First-principles data

With DFT-LDA, we obtain for tetragonal SrCaTe4(100) (#125) (thickness t = 6.8 Å) (remark: doubtful: it includes the strain energy of another functional's geometry) a γ_surf of 0.6 J/m2. With r²SCAN+SOC, we obtain for orthorhombic Nb6Mo5Ge(001) (#71) (thickness t = 6.8 Å) a WF of 4.8 eV. Calculations on Re substituting for Li in Li2O (Fm-3m) (2.5% Re) with GGA-PBEsol yield a net spin magnetization integrated over the cell of 4 μ_B and a maximum spin magnetic moment on a single atom of 1.723 μ_B. With r²SCAN, we obtain for O_B in tetragonal Ta3B2 (#127) (substituted fraction x = 1/12) a unit-cell parameter a of 6.212 Å, a c-axis length of 3.294 Å, an average distance from the dopant atom to the nearest neighboring atom of 2.084 Å and a relative change in volume per atom of 0.884 %. With GGA-PBEsol, we obtain for Mn substituting for Zr in ZrGeO4 (C2/c) (1 in 4) (remark: doubtful: it relaxed to a cell whose proportions differ from the given one's by over 8%) a substitution energy E_sub of 7.8 eV. With GGA-PBEsol, we obtain for Pt substituting for Ni in NiAlS2 (I-42d) (25% Pt) an electronic density of states near the Fermi level (within about 0.4 eV) of 0.529 states/eV per atom, a spin polarization near EF of -18.47 %, a net spin magnetization integrated over the cell of 1.692 μ_B and a maximum spin magnetic moment on a single atom of 0.510 μ_B. Calculations on La_i (q = 0) in hexagonal LaPtSb (#186) (24-atom supercell) with GGA-PBEsol yield a maximum change in position of a host atom of 0.728 Å. Calculations on monoclinic HfAu5(110) (#12) (thickness t = 14.4 Å) with r²SCAN yield an avg. NN distance rNN of 2.772 Å, a geometric slab thickness excluding atomic radii of 13.11 Å and a shortest nearest-neighbor distance of 2.671 Å. Calculations on Sc2Rh5CuB2 (P4/mbm) with MS-B86bl yield an electronic density of states near the Fermi level (within about 0.4 eV) of 0.482 states/eV per atom. Calculations on tetragonal V2Mo(110) (#139) (thickness t = 6.4 Å) with HSE (remark: doubtful: it includes the strain energy of another functional's geometry) yield a γ_surf of 2.9 J/m2. With r²SCAN, we obtain for trigonal Pb2SnSTe2(11-20) (#156) (thickness t = 8.8 Å) an electron affinity (EA) of 3.5 eV. Calculations on cubic Ca6SnSiNF (#216) with HSEsol+SOC yield an E_onset (α = 10 μm⁻¹) of 1.264 eV, a 589 nm reflectivity of 35.22 %, a refractive index at a wavelength of 589 nm of 3.474, an extinction coefficient k at 589 nm of 1.196, a refractive index at a wavelength of 193 nm of 0.983 and an extinction coefficient k at 193 nm of 1.759. Calculations on rhombohedral Ag2CuAl2(10-11) (#166) (thickness t = 9.9 Å) with r²SCAN yield an avg. NN distance rNN of 2.528 Å, a geometric slab thickness excluding atomic radii of 8.911 Å and a shortest nearest-neighbor distance of 2.433 Å. With r²SCAN, we obtain for Sr3Ca5LuAs6 (P31m) (middle pair) a unit-cell parameter a of 8.234 Å, a c-axis length of 15.34 Å and a minimum distance between the two lutetium atoms of 4.754 Å. With GGA-PBEsol, we obtain for a (101)-oriented slab of Sc5Cu4Al (around 13 Å thick, {510} surface in the parent cubic setting, substitutional Pd on the outermost Cu sites) a WF of 3.7 eV. With r²SCAN, we obtain for V_Zn (q = 0) (next to 3 Sc and 6 Zn) in hexagonal ScZn2 (#189) (in the scandium-rich limit, using a cell of 27 atoms) an energy of formation of 0.7 eV. Calculations on rhombohedral BaPdCuGa (#160) with MACE-MPA-0 (machine-learned potential) yield a heat of formation of -0.5 eV per atom. Calculations on P_N in hexagonal Sc3SnN2 (#194) (substituted fraction x = 1/12) with r²SCAN yield a substitution energy E_sub of 2.3 eV. Calculations on orthorhombic ScTi5Co6(001) (#71) (thickness t = 6.3 Å) with GGA-PBEsol yield a WF of 4.4 eV. Calculations on orthorhombic MnFe4Ni (#38) with GGA-PBEsol yield a bulk modulus B of 150 GPa. With PET-MAD-S 1.6+D3(BJ) (machine-learned potential), we obtain for tetragonal MgSnF6 (magnesium hexafluorostannate) (#123) an atomic volume of 16 Å3/atom. With r²SCAN, we obtain for tetragonal Pd5Au2Sb (#139) a heat of formation of -0.3 eV per atom. With HSE, we obtain for the (11-20) surface of Cd4ZnSe5 (R3m) (4.2 Å film) a calculated band gap of 2.8 eV. With r²SCAN, we obtain for monoclinic YAgS2 (#10) a heat of formation of -1.6 eV per atom. With MS1, we obtain for InGaTeS (Ima2) an atomic volume of 27 Å3/atom. With GGA-PBEsol, we obtain for monoclinic Na2Al2SSe3 (#5) a unit-cell parameter a of 11.18 Å, a lattice constant b of 6.591 Å and a c-axis length of 6.515 Å. Calculations on monoclinic Y5TiN6(010) (#12) (thickness t = 15.1 Å) with DFT-LDA yield an electronic density of states near the Fermi level (within about 0.2 eV) of 0.242 states/eV per atom. Calculations on Hf_Bi in trigonal SrBi2O6 (#162) (substituted fraction x = 1/6) with r²SCAN yield a unit-cell parameter a of 5.583 Å, a c-axis length of 5.308 Å and a relative change in volume per atom of -0.655 %. Calculations on orthorhombic Nb2Pt3 (#71) with PET-MAD-S 1.6 (machine-learned potential) yield an isotropic shear modulus μ (Hill approximation) of 97.25 GPa, a polycrystalline Young's modulus (Hill) of 252.5 GPa, a νH of 0.298, a speed of sound (longitudinal, polycrystalline) of 4.609 km/s, a polycrystalline shear wave velocity of 2.472 km/s and a Debye temperature (elastic) of 325.6 K. With r²SCAN, we obtain for monoclinic OsRuP4(110) (#10) (thickness t = 7.5 Å) a WF of 5.0 eV. Calculations on V_W (q = 0) in hexagonal TaWS4 (#187) (24-atom supercell) with r²SCAN+D3(BJ) yield an electronic density of states near the Fermi level (within about 0.4 eV) of 0.586 states/eV per atom. Calculations on monoclinic ZrSSe (#10) with HSE06+D3 yield a calculated band gap of 1.2 eV. Measurements on ZrSSe (alloy, P-3m1) find a band gap of 1.32 eV (optical absorption).